SnNi2Sc2S (R3m, no. 160), (0001) in-plane biaxial strain of +1% | PBEsol | V/N 17 Å³/atom
Zn2CdMg2Te5 (Imm2, no. 44), (010) in-plane biaxial strain of -0.75% | PBE0+D3(BJ)-ATM | calculated direct band gap 3.028 eV
β-moly disilicide (P6_222, no. 180) | LDA (remark: doubtful: the gap is so narrow that the bands may be crossed or inverted) | calculated VBM–CBM gap 0.0 eV
elemental selenium (Se) (Pmc2_1, no. 26), external pressure of 1.5 GPa | MACE-MPA-0 (machine-learned potential) (remark: doubtful: it includes the strain energy of another functional's geometry) | enthalpy relative to the P3121 phase 33.47 meV atom⁻¹
Cd3SeTe2 (P3m1, no. 156), under uniaxial strain of +0.5% in the [1-100] direction | PBE | V/N 34 Å³/atom
Re4Se3Te5 (P3m1, no. 156) | rev-vdW-DF2 | net spin moment 0.1 μB per atom
VW4N5 (I4/m, no. 87) | r2SCAN | net spin moment 0.2 μB per atom
RuTiZrSr3O9 (P3m1, no. 156), under uniaxial strain of -2.4% in the [0001] direction | MACE-MPA-0 (machine-learned potential) | V/N 13 Å³/atom
AlCu2Ag (P3m1, no. 156), external pressure of 7.5 GPa | PW91 | density of states within about 0.4 eV of the Fermi energy 0.252 states/eV per atom
SnTiSr2O6 (P4/mmm, no. 123) | PBE+U | calculated direct band gap 2.780 eV
PdWS3Se (P3m1), at 1.5 GPa | rev-vdW-DF2 | length of lattice vector a 3.367 Å | c 11.25 Å | calculated density 6.999 g/cc | average nearest-neighbor distance ⟨dNN⟩ 2.427 Å | shortest center-to-vertex distance in the W coordination polyhedron 2.444 Å | maximum distance from W to its first-shell neighbors 2.447 Å
RuMnO3 (R3c, no. 161), (0001) in-plane biaxial strain of +2% | r2SCAN (remark: doubtful) | density of states within about 0.2 eV of the Fermi energy 0.400 states/eV per atom | electron spin polarization in an energy window around EF 100 % | largest on-site spin moment 3.428 Bohr magnetons
AlGa3P3As (Cm, no. 8), (001) in-plane biaxial strain of +3% | PBE | V/N 22 Å³/atom
GaPO4 (I-4) | LDA | calculated direct band gap 4.996 eV [measured: GaPO4 (P3121): band gap 7.1 eV]
LaCuK2Cl6 (Fm-3m, no. 225), external pressure of 4 GPa | PBEsol | length of lattice vector a 10.05 Å | calculated density 3.226 g/cc | average nearest-neighbor distance ⟨dNN⟩ 2.634 Å | shortest center-to-vertex distance in the Cu coordination polyhedron 2.366 Å | maximum distance from Cu to its first-shell neighbors 2.366 Å | relative volume change -9.127 %
wurtzite cadmium(II) selenide, (0001) in-plane biaxial strain of +1.5% | SevenNet-0+D3(BJ) (machine-learned potential) | frequency of the lowest Γ-point optical mode (negative values denote imaginary frequencies) 33.74 cm^-1
SnMnTi2 (Fm-3m, no. 225) | PBE (remark: doubtful; without LO-TO splitting) | maximum zone-center phonon frequency (no LO-TO splitting) 251 cm^-1
Ge2SiN4 (Cc, no. 9), +1.12% [010]/[001] shear strain | PET-OMat-S (machine-learned potential) | energy relative to the unstrained structure 0.435 meV atom⁻¹ | shear stress component 1.125 GPa
MoWO6 (Amm2, no. 38), external pressure of 6 GPa | vdW-DF2 | V/N 14 Å³/atom
Zr2Pb3O7 (I4/mmm, no. 139) | PBEsol | average electron effective mass 0.40 m_e
orthorhombic ruthenium diboride | PBEsol (remark: without LO-TO splitting) | maximum zone-center phonon frequency (no LO-TO splitting) 836 cm^-1
NbW3Ta2 (Cmm2, no. 35) | PBEsol | E_form 0.0 eV per atom
TaSiC2 (P6_3mc, no. 186), (0001) in-plane biaxial strain of +1.2% | SevenNet-0 (machine-learned potential) (remark: doubtful: it relaxed to a cell whose proportions differ from the given one's by over 8%) | energy relative to the unstrained structure 1.922 meV atom⁻¹ | average in-plane stress (σxx + σyy)/2 (tensile > 0) 2.300 GPa
GaInAu2O4 (C2/m, no. 12) | r2SCAN | average Au-site bond length (2 nearest neighbors) 2.068 Å
Mo2Ti2C3Si (P6_3/mmc, no. 194) | PBE | V/N 12 Å³/atom
Cu (Fm-3m) | EAM (force field) | speed of sound (longitudinal, polycrystalline) 4.752 km s⁻¹ | isotropic aggregate VS 2.317 km s⁻¹ | Debye temperature from elastic constants 340.2 K [measured: longitudinal speed of sound 5010 m/s (298 K, rolled), transverse speed of sound 2325 m/s (298 K, annealed), Debye temperature 343 K (fcc)]
SiGe (P3m1, no. 156), under uniaxial strain of -0.5% in the [1-100] direction | PBE | V/N 22 Å³/atom
TlLa3 (Pm-3m, no. 221), (001) in-plane biaxial strain of -1.2% | rev-vdW-DF2 | calculated VBM–CBM gap 0.0 eV [measured: unstrained TlLa3 (L1_2, AuCu3 type, Pm-3m): band gap 0 eV (a metal, no gap)]
Al7ScN8 (P3m1, no. 156) | PBEsol (remark: doubtful) | directionally averaged hole effective mass (harmonic mean) 2.224 m_e
Sn2SeTe3 (P3m1, no. 156) | rev-vdW-DF2 | density of states within about 0.2 eV of the Fermi energy 0.568 states/eV per atom
IrCo3 (Pm-3m) | LDA (remark: doubtful) | V/N 11 Å³/atom
ZnMg3O4 (P4/mmm, no. 123) | PBE | energy relative to the P3m1 phase -28.65 meV atom⁻¹